DFT results

[TPSS] Nb₃VZn₂C₂ (P3m1): electronic DOS in a window of about ±0.2 eV centered on the Fermi energy = 0.455 states/eV per atom
[r²SCAN] Ag₂CdGeS₄ (I4̄), +2.25% isotropic strain within the (001) plane: calculated minimum direct band gap = 1.250 eV; vs measured: unstrained Ag2CdGeS4 (Pna21): band gap = 2.32 eV (UV/vis/NIR diffuse reflectance)